Computed values

Formula & Symmetry & Case & Method & Remark & Result & experiment \\
\hline
monoclinic LiCrGe$_{2}$O$_{6}$ & C2/c & - & r2SCAN meta-GGA & - & volume 11.1 Å³ per atom & LiCrGe2O6 (P21/c): volume 10.79 Å³/atom (295 K, diffraction) \\
Y8P3Se4S & R-3m & Sc substituting for Y (next to 2 P, 1 S and 3 Se), 1 in 16 & BEEF-vdW & doubtful: it includes the strain energy of another functional's geometry & substitution energy 0.48 eV & - \\
hexagonal YPt$_{6}$B$_{2}$ & P6/mmm & neutral missing Y atom (VY), supercell of 54 atoms & optB88-vdW & - & density of states within about 0.4 eV of the Fermi level 0.313 states/eV per atom & - \\
Ca4Zn3In & I4/mmm & (100) surface, 13.0 Å film & r2SCAN+D3(BJ)-ATM & - & work function 3.17 eV & - \\
(11$\bar{2}$0)-oriented rhombohedral Ru$_{2}$Co$_{3}$Ni$_{2}$ surface & R3m & film thickness 3.8 Å & r2SCAN meta-GGA & - & net magnetic moment 1.46 μB per atom & - \\
(110)-oriented tetragonal Ti$_{2}$NbCo surface & P4/mmm & film thickness 8.5 Å & DFT (PBEsol) & - & work function 4.19 eV & - \\
Sr4Al2Ge2AsP & Pm & - & HSE06 hybrid DFT & - & calculated band gap 0.66 eV & - \\
monoclinic Ca$_{3}$Pd$_{2}$Sn$_{3}$ & C2/m & - & DFT (PBEsol) & - & formation energy -0.73 eV per atom & - \\